Simulation summary

PBE predicts that As2 In3 Sb1 (Pm) has a formation energy per atom of -0.18 eV per atom.

r2SCAN gives Fe1 Mn1 Pt2 (Pmmm) (remark: not the ground state; doubtful: it includes the strain energy of another functional's geometry) a formation energy per atom of -0.48 eV per atom.

PBE+U predicts that F6 In1 K1 Mn1 (Imma) has a formation energy per atom of -2.94 eV per atom.

PBE predicts that Nb1 O6 Pb2 Sb1 (P4/mmm) (remark: doubtful: it includes the strain energy of another functional's geometry) has a formation energy per atom of -1.59 eV per atom.

LDA gives Co2 Sb2 Ti1 Zr1 (P-4m2) a formation energy per atom of -0.73 eV per atom.

MACE-MPA-0 (machine-learned potential) gives Ge1 Se4 Sn1 (Cmmm) (remark: doubtful: it relaxed to a cell whose proportions differ from the given one's by over 8%) a formation energy per atom of -0.04 eV per atom.

PET-OMat-S (machine-learned potential) predicts that cubic CoSe2 (Pa-3) has a formation energy per atom of -0.28 eV per atom. As measured, it has a formation enthalpy of -105.5 kJ/mol (298.15 K, selected mean of calorimetric and electrochemical cell values).

LDA gives InGa5Sb2As4 (Pm) (remark: doubtful: it includes the strain energy of another functional's geometry) a formation energy per atom of -0.20 eV per atom.

PBEsol predicts that ZrTaSi (Pnma) has a formation energy per atom of -0.78 eV per atom.

PBE predicts that PtSTe (Cm) has a formation energy per atom of -0.16 eV per atom.

r2SCAN predicts that Al4 C5 Hf1 Zr1 (R3m) (remark: doubtful: it includes the strain energy of another functional's geometry) has a formation energy per atom of -0.57 eV per atom.

PET-OMAD-S+D3(BJ) (machine-learned potential) gives Br4 Cu1 Ga1 (P2/m) a formation energy per atom of -0.76 eV per atom.

PBE+D3(BJ) predicts that Ga3 In1 Se4 (P3m1) has a formation energy per atom of -0.53 eV per atom.

PBEsol predicts that Be1 Cd1 P4 Si2 (I-4) has a formation energy per atom of -0.26 eV per atom.

PBE predicts that Al1 Ga2 In1 O6 (Cm) has a formation energy per atom of -2.04 eV per atom.

PET-OMat-S (machine-learned potential) predicts that InGaPSb (Pmm2) has a formation energy per atom of -0.15 eV per atom.

PW91 gives Rb4Au6S5 (P31m) a formation energy per atom of -0.66 eV per atom.

LDA predicts that Ge3 N8 Si3 (C2) (remark: doubtful: it includes the strain energy of another functional's geometry) has a formation energy per atom of -0.96 eV per atom.

PBE+U gives Fe1 O5 Sm1 Sr2 (Cmc21) a formation energy per atom of -2.94 eV per atom.

PBE gives C1 Pb1 Pt1 Sn1 (P3m1) a formation energy per atom of 0.58 eV per atom.

LDA predicts that Sc5In2N7 (R-3m) (remark: doubtful: it includes the strain energy of another functional's geometry) has a formation energy per atom of -1.68 eV per atom.

PBE predicts that Cd1 Hg1 Se3 Zn1 (Imm2) has a formation energy per atom of -0.52 eV per atom.

PBEsol gives Co5 Ge2 Si3 (P4/mmm) a formation energy per atom of -0.36 eV per atom.

SevenNet-l3i5 (machine-learned potential) gives Ca2 O6 Ru1 Sn1 (P4/mmm) a formation energy per atom of -1.83 eV per atom.

PBEsol gives NbN (Fm-3m) a formation energy per atom of -1.20 eV per atom. Measurements on NbN (phase not stated) find a formation enthalpy of -237.7 kJ/mol (298 K).

PET-MAD-S 1.6 (machine-learned potential) predicts that HfTi4NbC6 (P3m1) has a formation energy per atom of -1.00 eV per atom.

PBE gives beta-Sn3N4 (remark: doubtful: it includes the strain energy of another functional's geometry) a formation energy per atom of 0.36 eV per atom.

r2SCAN gives paraelectric LiNbO3 (remark: doubtful: it includes the strain energy of another functional's geometry) a formation energy per atom of -2.68 eV per atom. Experimentally, LiNbO3 (rhombohedral, R3c) has a formation enthalpy of -1342 kJ/mol (powder, 298 K, oxide melt solution calorimetry with thermochemical cycle).

PET-OMAD-S (machine-learned potential) gives BiScPI (P3m1) (remark: doubtful: it includes the strain energy of another functional's geometry) a formation energy per atom of -0.31 eV per atom.

PBE predicts that Al2 La1 Lu1 O6 (P-3m1) has a formation energy per atom of -3.13 eV per atom.

PBEsol gives Cu6 In1 Sn1 (P4/mmm) a formation energy per atom of 0.05 eV per atom.

PBEsol predicts that Ag1 W2 (Fmmm) has a formation energy per atom of 0.41 eV per atom.